Simulation summary

formula	symmetry	lab value	functional	remark	net magnetic moment μ [μB per atom]
huntite-type yttrium iron borate	R32, #155	-	r²SCAN+U	-	0.00
Mn₂SrH₆	P6/mmm, #191	-	r²SCAN	-	0.00
FeCo₂S₆	Pnnm, #58	-	GGA-PBE	-	0.22
SnTl₃SbSe₄	Cm, #8	-	r²SCAN+rVV10	-	0.00
TlMnO(PO4)	Pnma	-	r²SCAN+U	-	0.00
PtSc₂	I4/mcm, #140	-	r²SCAN	-	0.27
CaTa4O11	P6322	-	HSE	-	0.00
Bi	Pbcm	-	r²SCAN+rVV10	-	0.00
Mn₃CuTe₃Br	P6₃/mmc, #194	-	r²SCAN	-	0.00
CsFeSe2	I-42d	-	r²SCAN+rVV10	-	0.00
ZnNiTi	P6₃/mmc, #194	-	GGA-PBE	-	0.00
NaBaPt4Ga2	P-6m2	-	r²SCAN	-	0.00
Co₄GdB	P6/mmm, #191	saturation moment per atom = 0.56 μB (5 K, spontaneous magnetization)	r²SCAN	-	0.41
SiH4	P21/c	-	r²SCAN+D4	-	0.00
Mo₂ThYN₆	Imm2, #44	-	r²SCAN	-	0.00
iron orthotitanate	C2/m, #12	Fe2TiO4 (ulvöspinel, Fd-3m): saturation moment per atom = 0.029 μB (in a saturating field, approximate; weak net moment of a nominal antiferromagnet)	r²SCAN+U	-	0.00
ThBaF₆	Cm, #8	-	r²SCAN	-	0.00
Al₄Tl₂Te₉	P4/m, #83	-	r²SCAN+rVV10	-	0.00
WLi₂S₄	I4̄, #82	-	DFT-LDA	-	0.00
RhFeTi₂	Fm3̄m, #225	-	r²SCAN	-	0.21
V₂CsO₅	P4/n, #85	-	r²SCAN+U	the magnetic order is undecided	0.00
TlGa3P4	P-43m	-	r²SCAN+rVV10	-	0.00
Cd3FeO5	P1	-	r²SCAN+U	-	0.44
GaCoFe	P6₃/mmc, #194	-	GGA-PBE	-	1.10